compound; symmetry; case; method; remark; result; experimental value
tantalum tungsten molybdenum sulfide TaWMo3S10; Cm; -; r²SCAN+D3(BJ); -; V/N 18.0 Å3/atom; -
Y-Au-Ag compound Y6AuAg5; P2/m; -; HSE06; -; electronic density of states near the Fermi level (within about 0.4 eV) 0.538 states/eV per atom; -
Cu2FeSiSe4; Fmm2; neutral vacancy on the Se sublattice (V(Se)) (site 1 of 2), relative to the pure elements, supercell of 32 atoms; r²SCAN; -; energy of formation 3.17 eV; -
cadmium mercury zinc sulfide Cd2HgZn2S5; Cm; -; PBEsol; -; "hole effective mass m_h* harmonically averaged over directions 0.268 m₀; energy of mixing ΔE_mix (reference states: Hg3Zn2S5 and Cd3Zn2S5, both in space group Cm) 0.367 meV atom⁻¹"; -
TlCl2Br; Cm; nanosheet, 2 ML; HSE06+D3; -; "mean nearest-neighbour (NN) spacing 2.633 angstrom; distance between the outermost atomic planes 9.461 angstrom; mean interlayer d-spacing 6.377 angstrom"; -
rock-salt strontia; Fm-3m; Ag on the Sr site (Ag(Sr)), 1 out of 16; HSE06; -; "calculated maximum bandgap in the neighbourhood of the Fermi energy 3.601 eV; calculated energy separation between the highest filled and lowest empty states 0.000 eV"; undoped SrO (rock-salt, Fm-3m): band gap = 5.9 eV
CdHg2S3; C2; neutral Hg vacancy, 24-atom cell, from the pure elements; PET-OMat-S (machine-learned potential); doubtful: it includes the strain energy of another functional's geometry; energy of formation 1.62 eV; -
Mg-Ga-Sn compound Mg4GaSn; P4/mmm; -; PBEsol; -; lowest q = 0 optical phonon frequency ν_opt (minus sign if imaginary) 90.08 cm⁻¹; -
Pb3Zn2S2Te3(010); Cm; slab thickness = 6.1 Å; HSE06; -; surface energy 0.35 J/m2; -
IrNi2RuCu2; C2/m; -; MACE-MPA-0 (machine-learned potential); -; V/N 12.5 Å3/atom; -
W6Nb5MoPt4; I-42m; -; PBEsol; -; formation energy per atom -0.11 eV per atom; -
Pb5SnS5Te; Cm; neutral vacancy on the Pb sublattice (V(Pb)) (site 1 of 5), relative to the pure elements, supercell of 36 atoms; r²SCAN+rVV10; -; energy of formation 2.13 eV; -
Ti-Ni-Pd compound TiNi2Pd; P4/mmm; -; r²SCAN; -; energy of mixing ΔE_mix (reference states: TiPd3 and TiNi3, both in space group Pm-3m) 37.57 meV atom⁻¹; -
Rb2TeO2F4; -; (110) film, about 10 Å thick ({10-10} on the underlying hexagonal axes), with Tl for the outermost Rb; PBEsol; -; "mean nearest-neighbour (NN) spacing 2.087 angstrom; distance between the outermost atomic planes 8.659 angstrom; substituent–host nearest-neighbor distance in the film 2.628 angstrom"; -
Ti2FeIr2PdAl2; P-4m2; In substituting for Ir (8-fold site), 1 in 8; rev-vdW-DF2; doubtful: it includes the strain energy of another functional's geometry; ΔE_sub 3.35 eV; -
tantalum aluminum germanide Ta4AlGe; I422; As on the Ge site (As(Ge)), 1 out of 4; BEEF-vdW; doubtful: it includes the strain energy of another functional's geometry; ΔE_sub 0.02 eV; -
thallium bismuth telluride Tl5BiTe4; C2/m; (100) surface plane, slab thickness = 9.6 Å; HSE06; -; calculated smallest valence-to-conduction band gap at the same k-point 1.131 eV; -
rock-salt quicklime; Fm-3m; -; r²SCAN; -; unit-cell parameter a 4.795 angstrom; a = 4.81 Å (powder, X-ray diffraction)
hexagonal tungsten carbide; P-6m2; Ti on the W site (Ti(W)), 1 out of 18; vdW-DF2; doubtful: it includes the strain energy of another functional's geometry; ΔE_sub -0.18 eV; -
NaSnF2Cl; P2_1/m; -; HSE06; doubtful; hole effective mass m_h* harmonically averaged over directions 1.494 m₀; -
calcium magnesium fluoride CaMg3F8; Pm-3m; -; PBEsol; -; CBM effective mass 0.50 m₀; -
Mg-Ga compound Mg2Ga; P6_3/mmc; (0001) surface plane, slab thickness = 7.2 Å; HSE12; doubtful; electronic density of states near the Fermi level (within about 0.2 eV) 0.414 states/eV per atom; -
tantalum tungsten molybdenum nitride TaWMo2N4; C2; neutral interstitial C atom (C(i)), relative to the pure elements, supercell of 24 atoms; r²SCAN; doubtful; energy of formation 3.37 eV; -
yttrium platinum phosphide Y2Pt8P; Cm; neutral interstitial O atom (O(i)), relative to the pure elements, supercell of 33 atoms; MS-B86bl; doubtful: it includes the strain energy of another functional's geometry; energy of formation -0.90 eV; -